Calculated properties

We ran r2SCAN on PtRh (Pmmn) and found that its V/N is 14.5 Å³ per atom.
When BaZn₂AlGe (Fmm2) is calculated with vdW-DF3-opt2, the V/N is 21.7 Å³ per atom.
We ran HSEsol+SOC on SrMgAu2Ga2 (P-3m1) and found that its V/N is 20.9 Å³ per atom.
We ran HSE06 on Ba3Hf2TiO9 (P-3m1) and found that its V/N is 13.8 Å³ per atom.
We ran CHGNet 0.3.0 (machine-learned potential) on Ba₂AuIn₃ (Cm) (+1.5% biaxial strain in the (001) plane) and found that its V/N is 32.5 Å³ per atom.
When Sn₇C (Pm) is calculated with r2SCAN, the V/N is 29.6 Å³ per atom.
When AlTaO4 (C2/c) is calculated with PET-OMAD-S+D3(BJ) (machine-learned potential), the V/N is 9.3 Å³ per atom. When AlTaO4 (C2/m) is measured, the volume is 11.73 Å³/atom (diffraction).
We ran vdW-DF on ordered Mg₀.₂Cd₀.₄Hg₀.₄Se (I-4m2) (-1.2% uniaxial strain along [110]) and found that its V/N is 31.6 Å³ per atom.
When Ba₂CrVSO₅ (I4mm) is calculated with SevenNet-0 (machine-learned potential) (remark: not the ground state), the V/N is 14.4 Å³ per atom.
We ran r2SCAN on Sn₃SbO₄F₃ (R3) and found that its V/N is 17.9 Å³ per atom.
When WNi₂ (P6/mmm) is calculated with HISS, the V/N is 11.8 Å³ per atom.
We ran HSEsol on Ti2Zn (P-62m) (remark: doubtful: the cell's symmetry or starting geometry may have kept it from a lower structure) and found that its V/N is 15.8 Å³ per atom.
We ran MACE-MPA-0 (machine-learned potential) on V3In (Pm-3n) and found that its V/N is 15.3 Å³ per atom.
We ran ωB97X on stannite-type Cu₂CdGeTe₄ (+1.6% uniaxial strain along [001]) and found that its V/N is 29.3 Å³ per atom.
We ran PBE0 on HgPb₄S₅ (R-3m) and found that its V/N is 25.3 Å³ per atom.
We ran AM05 on LaAuZnGa₂ (I-4m2) and found that its V/N is 19.6 Å³ per atom.